| crystal | symmetry | case | measured | method | result |
|---|---|---|---|---|---|
| WTaS4 | P-6m2, #187 | - | - | rev-vdW-DF2 | density 7.317 g/cm³; mean distance to the nearest neighbour 2.445 Å; lattice constant a 3.245 Å; lattice constant c 12.27 Å; mean distance from the Ta site to its 6 nearest neighbours 2.459 Å |
| gamma-Ge3N4 | Fd-3m | -1.6% biaxial strain in the (110) plane | unstrained Ge3N4 (γ, spinel, Fd-3m): density 6.57 g/cm³ | hybrid DFT (HSE06) | density 6.798 g/cm³; mean distance to the nearest neighbour 1.893 Å; shortest distance from N to its first shell of neighbours 1.859 Å; longest distance from N to its first shell of neighbours 1.975 Å; strain normal to the (110) plane 0.749 % |
| Ir8Li3MgGe4 | I4/mmm, #139 | - | - | DFT (r2SCAN) | density 14.61 g/cm³; mean distance to the nearest neighbour 2.572 Å; lattice constant a 6.017 Å; lattice constant c 11.76 Å; mean distance from the Mg site to its 8 nearest neighbours 2.632 Å |
| SrAg4Sb4 | I4/m | - | - | DFT (PBEsol) | density 6.760 g/cm³; mean distance to the nearest neighbour 2.721 Å; lattice constant a 9.656 Å; lattice constant c 5.302 Å; mean distance from the Ag site to its 4 nearest neighbours 2.743 Å |
| Ni4In5 | I4/mmm | - | - | DFT (r2SCAN) | density 8.977 g/cm³; mean distance to the nearest neighbour 2.664 Å; lattice constant a 8.339 Å; lattice constant c 4.303 Å; mean distance from the In site to its 12 nearest neighbours 2.903 Å |
| Ga3SbSTe5 | R3m, #160 | - | - | r²SCAN+D3(BJ) | density 6.242 g/cm³; mean distance to the nearest neighbour 2.762 Å; lattice constant a 3.977 Å; lattice constant c 58.33 Å |
| FeSi | F-43m, #216 | - | FeSi (cubic, P213): density 6.1 g/cm³ (298 K) | DFT (PBEsol) | density 4.199 g/cm³; mean distance to the nearest neighbour 2.209 Å; lattice constant a 5.101 Å; shortest distance from Fe to another atom 2.209 Å |
| BaCuSi2 | Cmcm, #63 | - | - | DFT (PBEsol) | density 5.212 g/cm³; mean distance to the nearest neighbour 2.624 Å; lattice constant a 4.513 Å; lattice constant b 17.54 Å; lattice constant c 4.138 Å; mean distance from the Si site to its first shell of neighbours 2.479 Å |
| Hf3AuN | Pm-3m | -2% biaxial strain in the (110) plane | - | DFT (r2SCAN) | density 15.03 g/cm³; mean distance to the nearest neighbour 2.344 Å; shortest distance from N to its first shell of neighbours 2.149 Å; longest distance from N to its first shell of neighbours 2.191 Å; strain normal to the (110) plane 1.813 % |
| ZrCu3S4 | P-43m | - | - | DFT (r2SCAN) | density 3.991 g/cm³; mean distance to the nearest neighbour 2.397 Å; lattice constant a 5.547 Å; mean distance from the Cu site to its 4 nearest neighbours 2.400 Å |
| Li7SbO6 | R3, #146 | - | a = 5.393, c = 15.084 Å (diffraction) | DFT (r2SCAN) | density 3.460 g/cm³; mean distance to the nearest neighbour 1.911 Å; lattice constant a 5.528 Å; lattice constant c 14.49 Å; mean distance from the Sb site to its 6 nearest neighbours 2.007 Å |
| Lu4ScCd5 | P4/mmm, #123 | - | - | DFT (r2SCAN) | density 9.106 g/cm³; mean distance to the nearest neighbour 3.129 Å; lattice constant a 3.629 Å; lattice constant c 18.10 Å; mean distance from the Cd site to its 12 nearest neighbours 3.294 Å |